Simulation summary

formula & space group & case & experiment & method & remark & result \\
\hline
LuAl₃C₃ & #194 & - & - & r²SCAN+rVV10 & - & atomic volume 12.0 A^3/atom \\
CdGaBO4 & I-4 & - & - & r²SCAN & - & net magnetization 0.00 μ_B/atom \\
Li9V5Si2O16 & P-1 & - & - & r²SCAN+U & - & maximum on-site magnetic moment 1.51 μ_B; saturation magnetisation μ_0M_s 0.00 T; energy change from FM to the most stable non-FM ordering -47 meV per magnetic atom \\
CsI & Fm-3m & - & CsI (cubic, Pm-3m): formation enthalpy = -349 kJ/mol, or -1.81 eV/atom & r²SCAN+rVV10 & - & E_form -1.76 eV/atom \\
Ca₃La₂Ag₃GaF₁₈ & #1 & spin-paired calculation & - & PBE0 & - & atomic volume 13.8 A^3/atom \\
Sc₂Ir₅GeB₂ & #127 & (111) facet & - & r²SCAN & - & workfunction 4.01 eV \\
HgSb2O6 & P-31m & - & - & HSE06 & - & theoretical E_g^dir 2.88 eV; theoretical band gap in the presence of spin-orbit coupling 2.05 eV \\
Sc3SnC & Pm-3m & (310) surface & - & PBEsol & - & workfunction 3.18 eV \\
Ba₅Ir₂ & #15 & - & - & r²SCAN & - & mass per unit volume 6.67 g/cm^3; ΔE vs. competing phases 70 meV per atom; cohesive energy (E_coh) 3.66 eV/atom; Fermi-level density of states 0.61 per eV per atom \\
Sb₂TeSe₂ & #160 & - & - & HSE06 & - & theoretical E_g 0.65 eV \\
beta-NbON & - & - & NbON (P21/c): band gap = 2.1 eV (film) & HSE06 & - & theoretical E_g 2.76 eV \\
Ca₅MnO₆ & #12 & V_O (q = 0), O-rich & - & r²SCAN+U & - & formation energy 7.00 eV \\
LaVO₄ & #88 & (001) facet & - & RPBE & - & ΔE_H (RPBE) 0.61 eV \\
SrPt₃Ge & #129 & - & - & r²SCAN & - & net magnetization 0.00 μ_B/atom \\
KLuZnSe₃ & #63 & - & - & r²SCAN & - & atomic volume 26.8 A^3/atom \\
orthorhombic Mn₂B & - & - & Mn2B (tetragonal, I4/mcm): formation enthalpy = -91.6 kJ/mol (298 K) & r²SCAN & - & E_form -0.28 eV/atom \\
VSiAs & #129 & (001) facet & - & r²SCAN & on (001), next to As & DFT-r2SCAN reaction barrier for H₂ dissociation starting from the free molecule and clean surface 1.094 eV; E_ads(dissociated H₂, adjacent fragments, r2SCAN) -0.07 eV; DFT-r2SCAN transition-state energy for bond cleavage in H₂ 1.09 eV \\
BaGe(AsO₄)₂ & #12 & - & - & HSE06 & - & theoretical E_g^dir 5.17 eV \\
Zn₃MnS₄ & #156 & - & - & r²SCAN+rVV10 & - & rigidity modulus 29 GPa; Young's modulus E 77 GPa \\
Th₂AsON & #156 & - & - & HSE06 & - & theoretical E_g 1.49 eV \\
Pr₂Sn₂O₇ pyrochlore & - & (110) facet & - & the study of adsorption in HSE06 (starting from r²SCAN's structures) & - & HSE06 adsorption energy of H -1.40 eV \\
HgMnCl₄ & #166 & - & - & HSE06 & - & theoretical E_g 3.39 eV \\
Al₂Se₂S & #44 & - & - & r²SCAN+rVV10 & - & mass per unit volume 3.40 g/cm^3; ΔE vs. competing phases 19 meV per atom; cohesive energy (E_coh) 4.26 eV/atom \\
La8GaAl7O24 & R-3 & - & - & HSE06 & - & static dielectric constant κ 26.7 \\